First-principles data

Crystal	Symmetry	System	Functional	Remark	Average volume per atom [Å3/atom]	measured
TaRe	Cmmm, no. 65	+1% uniaxial strain along [010]	DFT-LDA	-	15.7	-
Th2BiO2I	P4mm, no. 99	-	r²SCAN	doubtful: it relaxed to a cell whose proportions differ from the given one's by over 8%	25.6	-
Hf3MoN2	Imm2, no. 44	-	MACE-MPA-0 (machine-learned potential)	-	14.8	-
Mo2SSeTe2	P3m1, no. 156	-1% biaxial strain in the (0001) plane	rev-vdW-DF2	-	21.9	-
BiSbO4	P-4m2, no. 115	at 10 GPa	r²SCAN	-	12.0	BiSbO4 (C2/c) at ambient pressure: volume = 12.86 Å³/atom (293 K, diffraction)
NbMo3N4	P-6m2, no. 187	P-6m2 order with 12% unlike pairs	GGA-PBE	-	10.3	-
anatase TiO2	I41/amd, no. 141	-3% biaxial strain in the (001) plane	CHGNet 0.3.0+D3(BJ) (machine-learned potential)	-	11.4	unstrained TiO2 (I41/amd): volume = 11.36 Å³/atom (diffraction)
LiAgTa2O6	R3	-3% biaxial strain in the (0001) plane	MACE-MPA-0 (machine-learned potential)	-	11.5	-
SrFCl	P63/mmc, no. 194	-	GGA-PBEsol	-	20.2	SrFCl (P4/nmm): volume = 19.74 Å³/atom (diffraction)
YLuAl2O6	P-3m1, no. 164	+3.6% uniaxial strain along [0001]	r²SCAN	-	11.6	-
Ta3VO10	Pm, no. 6	-	vdW-DF-C09	-	13.4	-
cubic BaF2	Fm-3m	-	r²SCAN+rVV10	-	19.9	volume = 19.86 Å³/atom (diffraction)
TaP	I41md, no. 109	-	optB88-vdW	-	16.0	-
ZnIn2S2Se2	Cmm2, no. 35	-	SevenNet-0+D3(BJ) (machine-learned potential)	-	25.3	-
Ga5AlN4As2	P3m1, no. 156	-	r²SCAN	-	14.7	-
SnGe3Si8	P3m1, no. 156	-2% uniaxial strain along [0001]	GFN1-xTB (tight binding)	-	23.1	-
rhombohedral CsGeCl3	-	+1.5% biaxial strain in the (0001) plane	WC	-	29.7	-
Ti3Pt3Ge2Si	I-4m2, no. 119	+4.5% biaxial strain in the (001) plane	PET-OMAD-S (machine-learned potential)	-	17.7	-
Zr3Sn	Fm-3m, no. 225	-	GGA-PBEsol	-	21.4	Zr3Sn (Pm-3n): volume = 22.31 Å³/atom (diffraction)
K2NiF4-type Ca2GeO4	-	at 10 GPa	rigid-ion Morse (force field)	-	11.1	Ca2GeO4 (Pnma) at ambient pressure: volume = 14.46 Å³/atom (295 K, diffraction)
rocksalt CsCl	Fm-3m, no. 225	-1% uniaxial strain along [110]	revPBE+D3	-	45.7	unstrained CsCl (Fm-3m): volume = 43.24 Å³/atom (diffraction)
SnSi7	P3m1	+2.4% uniaxial strain along [0001]	GGA-PBEsol	-	21.9	-
CsPbCl3	Amm2, no. 38	-	PBE+D3	-	36.8	CsPbCl3 (Pm-3m): volume = 35.22 Å³/atom (diffraction)
PbCdSeTe	R3m, no. 160	-3% uniaxial strain along [11-20]	SevenNet-0 (machine-learned potential)	-	30.5	-
PtPdSnSi	Pmc21, no. 26	-1% biaxial strain in the (010) plane	PET-OMat-S (machine-learned potential)	-	17.8	-
α-GeTe	R3m	-	PET-MAD-S 1.6 (machine-learned potential)	-	27.8	GeTe (Fm-3m): volume = 27.16 Å³/atom (diffraction)
cassiterite (SnO2)	-	-2.4% biaxial strain in the (110) plane	rigid-ion Morse (force field)	-	11.5	unstrained SnO2 (P42/mnm): volume = 11.97 Å³/atom (diffraction)
Bi2Te2Se	R-3m, no. 166	-3% biaxial strain in the (0001) plane	PBE+D3(BJ)	-	30.8	-
ReMoWO9	P3m1	-	DFT-LDA	-	13.0	-
BaSrHfTiO6	Pmm2, no. 25	-1.5% biaxial strain in the (001) plane	DFT-LDA	-	12.6	-
RbKHgO2	I4mm, no. 107	-	GGA-PBE	-	24.4	-
PdAu	Fd-3m, no. 227	-	EAM (force field)	-	15.8	-